Computed values

At the r2SCAN meta-GGA level, Sr2FeNbO6 [C2/m] (-1.2% uniaxial strain along [010]) (remark: not the ground state) shows a maximum atom-resolved spin moment of 4.061 Bohr magnetons, a total energy per atom referenced to zero strain of 1.383 meV atom⁻¹ and a uniaxial stress (+ tensile, − compressive) of -2.963 GPa.
At the r2SCAN meta-GGA level, Rh2O3(II)-type iron(III) oxide (under biaxial strain of -2.25% in the (100) plane, other dimensions fixed) shows a maximum atom-resolved spin moment of 4.178 Bohr magnetons, a total energy per atom referenced to zero strain of 16.96 meV atom⁻¹ and a mean in-plane stress σ_∥ (positive = tensile) of -12.31 GPa. Experiment gives unstrained Fe2O3 (α, corundum, R-3c) an ordered moment of 5 μB (for Fe, approximate, neutron diffraction).
At the DFT (PBEsol) level, cubic InCo4BaO7 [F-43m, #216] shows a maximum atom-resolved spin moment of 2.429 Bohr magnetons.
At the HSE06 hybrid DFT level, monoclinic UNaKCl6 [Cm, #8] shows a maximum atom-resolved spin moment of 2.018 Bohr magnetons.
At the r2SCAN meta-GGA level, monoclinic TiKSe2 [C2/c, #15] (at the lattice parameters of RbTiSe2) shows a maximum atom-resolved spin moment of 0.879 Bohr magnetons.
According to HSE06 hybrid DFT, triclinic Co3P2O8 [P-1, #2] (remark: doubtful: the cell isn't fully relaxed) has a maximum atom-resolved spin moment of 2.692 Bohr magnetons. In experiments on Co3P2O8 (P21/c), the ordered moment is 3.77 μB (single crystal, for Co, 4.2 K, single-crystal neutron diffraction).
According to DFT (PBEsol), Mg2CoPN4 [I-42m] has a maximum atom-resolved spin moment of 2.321 Bohr magnetons.
According to TASK, M-type GdTaO4 [C2/c] has a maximum atom-resolved spin moment of 6.749 Bohr magnetons.
At the DFT (PBEsol) level, cubic Rh2CrS4 [Fd-3m, #227] shows a maximum atom-resolved spin moment of 2.582 Bohr magnetons.
According to HSE06 hybrid DFT, tetragonal RuCaBa2Se6 [I4/m, #87] ((001) biaxial strain, ε = +2.4%) has a maximum atom-resolved spin moment of 0.029 Bohr magnetons.
According to vdW-DF-C09, orthorhombic CrFCl2 [Immm, #71] ((001) biaxial strain, ε = +1%) has a maximum atom-resolved spin moment of 2.868 Bohr magnetons, a total energy per atom referenced to zero strain of 2.060 meV atom⁻¹ and a mean in-plane stress σ_∥ (positive = tensile) of 1.841 GPa.
According to TPSS, trigonal InNiTlF6 [P312, #149] has a maximum atom-resolved spin moment of 1.704 Bohr magnetons.